Simulation summary

Calculations on ScCu2GaO4 (11-20) in No. 164 (thickness t = 7.7 Å) with LDA yield an electron affinity (EA) of 3.8 eV. With PBE, we obtain for ZrSn2 in No. 70 an E_f of -0.4 eV per atom. Calculations on Fe2Co3Ga in No. 123 with PBEsol yield a wavenumber of the lowest-lying optical phonon at the Brillouin zone centre (negative if imaginary) of 145.6 cm⁻¹. Calculations on anatase HfO2 with MACE-MPA-0+D3(BJ) (machine-learned potential) yield a mean atomic volume of 14 A^3/atom. As measured, HfO2 (P21/c) has a volume of 11.53 Å³/atom (diffraction). Calculations on 3R-NbS2 with LDA (remark: doubtful: it includes the strain energy of another functional's geometry) yield an E_f of -1.2 eV per atom. In experiments on NbS2 (phase not stated), the formation enthalpy is -356 kJ/mol (298.15 K). With HSE06@PBE, we obtain for ordered GaSe0.75S0.25 in No. 8 a calculated lowest direct bandgap of 1.897 eV. Calculations on AlNb2 (11-20) in No. 194 (thickness t = 7.0 Å) with PBE yield an electron work function of 4.3 eV. With PET-MAD-S 1.6 (machine-learned potential), we obtain for Sn3Ge4C in No. 215 a ΔE_mix vs. P-43m Sn3C5 and P-43m Sn3Ge5 of 144.8 meV atom⁻¹. Calculations on BPS4 in No. 82 with MACE-MPA-0 (machine-learned potential) yield a bulk modulus B of 35 GPa. Calculations on Fe2Co in No. 69 with PET-OMat-S (machine-learned potential) yield an E_f of 0.0 eV per atom. With LDA, we obtain for InGa2AsSb2 in P3m1 a mean density of states in a window of roughly ±0.4 eV centred on EF of 0.090 states/eV per atom. Calculations on Cl substituting for O (site 3 of 4) in YBa2Cu3O7 in Pmmm (14.3% Cl) with LDA (remark: doubtful) yield a mean density of states in a window of roughly ±0.4 eV centred on EF of 0.483 states/eV per atom. With PBEsol, we obtain for a Nb-on-W substitution in α-WO3 in No. 129 (doped with 25% niobium) (remark: doubtful) a net spin magnetisation per cell of 0.205 μB and a maximum spin magnetic moment on a single atom of 0.021 μB. With PBEsol+D3(BJ), we obtain for a sheet of Hg3AsSe3SI in No. 186 (3-layer slab) (remark: doubtful) an electron affinity (EA) of 3.9 eV. Calculations on BeZn5O6 in No. 157 with MACE-MPA-0 (machine-learned potential) yield a mean atomic volume of 11 A^3/atom. Calculations on Ni2O3 in No. 167 with r2SCAN (remark: doubtful: it includes the strain energy of another functional's geometry) yield an E_f of -1.1 eV per atom. In the lab, Ni2O3 (phase not stated) shows a formation enthalpy of -489.5 kJ/mol.